MoNiAs in P-62m, P substituting for As (3-fold site), 1 in 9 by r²SCAN -> a-axis length 5.961 Å, unit cell dimension c 3.867 Å, mean distance between the dopant and its 3 nearest neighbours 2.208 Å, volumetric strain based on volume per atom -1.005 %
SrZn3Sb3 in No. 148 by r²SCAN -> a-axis length 7.561 Å, unit cell dimension c 23.81 Å
Ti6InBi in No. 200 by r²SCAN -> a-axis length 5.263 Å
Sc5Si2Sb in No. 69 by r²SCAN -> a-axis length 10.23 Å, b 10.25 Å, unit cell dimension c 12.68 Å
Nb2TiMoC4 in I-4m2, Ag substituting for Mo, 1 in 4 by r²SCAN -> a-axis length 4.436 Å, unit cell dimension c 8.862 Å, mean distance between the dopant and its 6 nearest neighbours 2.319 Å, volumetric strain based on volume per atom 1.519 %
Mo5B3 in Fmmm, Ga substituting for B (10-fold site), 1 in 12 by r²SCAN -> a-axis length 8.390 Å, b 8.398 Å, unit cell dimension c 10.91 Å, mean distance between the dopant and its 10 nearest neighbours 2.612 Å, volumetric strain based on volume per atom 2.309 %
Cs2CuAuBr6 in No. 139 by HSE -> a-axis length 7.830 Å, unit cell dimension c 11.58 Å, calculated density 4.702 g/cm³, average nearest-neighbor distance 2.704 Å, minimum distance between any two atoms 2.275 Å
Pb3SSeTe in Imm2, In substituting for Pb (site 3 of 3), 6.67% In by r²SCAN -> a-axis length 4.364 Å, b 6.318 Å, unit cell dimension c 13.18 Å, mean distance between the dopant and its 6 nearest neighbours 3.108 Å, volumetric strain based on volume per atom -0.193 %
Zr2FeNi9 in No. 123 by r²SCAN -> a-axis length 3.669 Å, unit cell dimension c 10.85 Å
K2TlSbCl6 in No. 146 by r²SCAN -> a-axis length 7.729 Å, unit cell dimension c 19.52 Å
La2CN3Cl in No. 65 by HSE -> a-axis length 9.640 Å, b 13.41 Å, unit cell dimension c 3.942 Å [experiment: a = 9.634, b = 13.391, c = 3.957 Å (293 K, diffraction, on the paper's own axes)]
Ti3Bi in No. 223 by r²SCAN -> a-axis length 5.291 Å